First-principles data

With MACE-MPA-0 (machine-learned potential), we obtain for In3 La1 (space group No. 221) a V/N of 27.5 Å^3/atom. With MACE-MPA-0 (machine-learned potential), we obtain for Al2 P1 Sb1 (space group No. 160) a V/N of 24.7 Å^3/atom. Calculations on gaspéite (NiCO₃) (+2% uniaxial strain parallel to [112̄0]) with DFT (PBEsol) yield a V/N of 8.8 Å^3/atom. When unstrained NiCO3 (R-3c) is measured, the volume is 8.98 Å³/atom (diffraction). With MACE-MPA-0+D3(BJ) (machine-learned potential), we obtain for Ba1 O2 S1 Ti1 (space group No. 25) a V/N of 17.5 Å^3/atom. Calculations on Ge1 Hf1 O3 (space group No. 38) with PET-OMat-S (machine-learned potential) yield a V/N of 14.1 Å^3/atom. Calculations on Mo1 S1 Te1 (space group No. 186) with PBE+D3(BJ) yield a V/N of 20.3 Å^3/atom. Calculations on Al1 O6 Sc3 (space group No. 8) with DFT (PBE) yield a V/N of 11.6 Å^3/atom. Calculations on Al2 P1 Sb1 Zr4 (space group No. 6) (+3% biaxial strain parallel to (001)) with DFT (PBE) yield a V/N of 20.5 Å^3/atom. Calculations on wurtzite CdSe (space group No. 186) with SevenNet-0+D3(BJ) (machine-learned potential) yield a V/N of 28.8 Å^3/atom. Experimentally, it has a volume of 28.05 Å³/atom (diffraction). Calculations on Bi1 Mn2 O6 Sc1 (space group No. 146) (-1.6% biaxial strain parallel to (0001)) with DFT (PBE) yield a V/N of 11.8 Å^3/atom. Calculations on Al3AsSb2 (space group Imm2) with DFT (PBEsol) yield a V/N of 27.0 Å^3/atom. With DFT (PBEsol), we obtain for Ru3Al (space group Immm) a V/N of 13.3 Å^3/atom. Calculations on Ge1 Si3 (space group No. 156) with Tersoff (force field) yield a V/N of 20.6 Å^3/atom. With DFT (PBE), we obtain for O4 Sn1 Zr1 (space group No. 7) a V/N of 12.2 Å^3/atom. Calculations on 3R-MoSe2 (space group R3m) with optB88-vdW yield a V/N of 21.5 Å^3/atom. With GFN1-xTB (tight binding), we obtain for Al1 As1 Ga3 P3 (space group No. 160) a V/N of 22.4 Å^3/atom.